First-principles data

Ca$_2$SrSnF$_8$ in P4mm; PBE+D3; hole mass (harmonic mean over directions) 1.461 m_e
InPO$_4$ in P3$_1$21; WC; computed band gap 3.19 eV [experiment: InPO4 (orthorhombic, Cmcm): band gap = 4.5 eV]
rock-salt CdS in Fm-3m; r²SCAN+D4; volume 20.1 Å³/atom [experiment: CdS (F-43m): volume = 24.81 Å³/atom (diffraction)]
ordered Mo$_{0.75}$W$_{0.25}$S$_2$ in Pmm2, -0.8% equibiaxial strain in (010); GFN1-xTB (tight binding) (remark: doubtful: it relaxed to a cell whose proportions differ from the given one's by over 8%); volume 17.3 Å³/atom
hexagonal GaS, -1.5% equibiaxial strain in (0001); PBEsol+D3(BJ); volume 20.2 Å³/atom [experiment: unstrained GaS (P63/mmc): volume = 21.57 Å³/atom (diffraction)]
In3Ga3N4Sb2 in Cm; r²SCAN+rVV10; volume 17.9 Å³/atom
MoS$_2$, 2D sheet, in-plane ε$_{xx}$ = ε$_{yy}$ = -1.2%; PET-OMat-S (machine-learned potential); lowest optical phonon at the zone centre (negative if imaginary) 281.0 cm⁻¹
zinc-blende ZnS in F-43m, -1.2% biaxial strain in the (001) plane; GGA-PBEsol; density 4.247 g/cm³; mean distance to the nearest neighbour 2.313 Å; shortest distance from Zn to its first shell of neighbours 2.313 Å; longest distance from Zn to its first shell of neighbours 2.313 Å; strain normal to the (001) plane 1.447 % [experiment: unstrained ZnS (sphalerite, F-43m): density = 4.1 g/cm³]
Zr$_2$InB in P6$_3$/mmc, +4.5% shear deformation between [11$\bar{2}$0] and [1$\bar{1}$00]; PBEsol+SOC; density of states within about 0.2 eV of the Fermi level 0.725 states/eV per atom
FeWSn$_2$ in P2$_1$, +0.8% equibiaxial strain in (010); PET-OMat-S (machine-learned potential); volume 18.3 Å³/atom
BaTi$_2$SnS$_6$ in P4/mmm; GGA-PBE (remark: doubtful); density of states within about 0.2 eV of the Fermi level 0.249 states/eV per atom
Zn4SnSiO8 in I-4; GGA-PBE (remark: doubtful: it includes the strain energy of another functional's geometry); formation energy -1.62 eV/atom
MgAl$_2$S$_2$Se$_2$ in C2; PBE0@PBE; computed band gap 4.58 eV
In$_3$AsSb$_2$ in Imm2; GGA-PBE; formation energy -0.15 eV/atom
TiO$_2$ in P3$_2$21; PBE0; computed smallest direct gap 5.901 eV [experiment: TiO2 (anatase, I41/amd): smallest direct gap = 3.5 eV]
hexagonal close-packed Rh, +0.8% [11$\bar{2}$0] uniaxial strain; GGA-PBE; density of states within about 0.2 eV of the Fermi level 1.748 states/eV per atom; energy relative to the unstrained cell 0.797 meV/atom; uniaxial stress, positive in tension 2.561 GPa
TaWAs$_2$ in Pmm2, -0.5% [001] uniaxial strain; BLYP; density of states within about 0.2 eV of the Fermi level 0.406 states/eV per atom; mean Fermi velocity 4.413 10⁵ m/s
WMoTe4 in P-6m2, -1.5% biaxial strain in the (0001) plane; HSE06@PBE; computed smallest direct gap 1.606 eV
AuLiGa in F$\bar{4}$3m, lattice parameters set to AuZnGa values; LDA (VWN); density of states within about 0.2 eV of the Fermi level 0.432 states/eV per atom; mean Fermi velocity 8.638 10⁵ m/s
ordered Ga$_{1.5}$Al$_{0.5}$O$_3$ in R3; SevenNet-l3i5 (machine-learned potential); volume 9.7 Å³/atom
W$_3$MoSSe$_7$ in P3m1, +1% equibiaxial strain in (0001); rev-vdW-DF2; strain normal to the (0001) plane -0.457 %
W$_2$NiPt in Pmm2; GGA-PBEsol; computed band gap 0.00 eV
TaNb in P4/nmm, -1% biaxial strain in the (001) plane; GGA-PBE; lattice constant a 3.280 Å; lattice constant c 13.43 Å; density 12.59 g/cm³; mean distance to the nearest neighbour 2.860 Å; shortest distance from Ta to its first shell of neighbours 2.861 Å; longest distance from Ta to its first shell of neighbours 2.870 Å
Hf$_2$SnSiO$_8$ in I$\bar{4}$m2, -1.5% equibiaxial strain in (001); LDA; electron effective mass 0.59 m_e
TiNb2MoN4 in P3m1, +1% biaxial strain in the (11-20) plane; rSCAN; density of states within about 0.2 eV of the Fermi level 0.358 states/eV per atom
ordered Cd$_{0.5}$Zn$_{0.5}$S in P3m1, P3m1 ordering, 38% unlike pairs; PET-MAD-S 1.6 (machine-learned potential); volume 22.4 Å³/atom
ordered W$_{0.5}$Mo$_{0.5}$O$_3$ in Fm$\bar{3}$m, +3% equibiaxial strain in (001); GGA-PBEsol; volume 14.4 Å³/atom
InB$_5$N$_6$ in P$\bar{6}$m2; r²SCAN+D3(BJ); density 3.117 g/cm³; mean distance to the nearest neighbour 1.624 Å; lattice constant a 2.813 Å; lattice constant c 19.66 Å; mean distance from the In site to its 3 nearest neighbours 1.624 Å
anti-CdCl2-type Cs$_2$O, +2.4% equibiaxial strain in (0001); r²SCAN; lattice constant a 4.289 Å; density 4.487 g/cm³; mean distance to the nearest neighbour 2.878 Å; shortest distance from Cs to its first shell of neighbours 2.878 Å; longest distance from Cs to its first shell of neighbours 2.878 Å [experiment: unstrained Cs2O (R-3m): density = 4.65 g/cm³; unstrained Cs2O (anti-CdCl2 type, R-3m): a = 4.256, c = 18.99 Å (single crystal, single-crystal X-ray diffraction)]
ordered Al$_{0.75}$In$_{0.25}$N in I4/mmm, -1.2% [001] uniaxial strain; r²SCAN; electron effective mass 0.34 m_e
Co$_2$Ge in Pnma, +2% equibiaxial strain in (010); GGA-PBEsol; volume 11.4 Å³/atom
γ-Nb$_4$N$_3$ in I4/mmm; GGA-PBEsol; lattice constant a 4.358 Å; lattice constant c 8.580 Å; density 8.428 g/cm³; mean distance to the nearest neighbour 2.155 Å [experiment: a = 4.386, c = 8.683 Å (γ); NbN0.75 (alloy, tetragonal, I4/mmm): density = 8.32 g/cm³ (300 K, 42.9 at.% N)]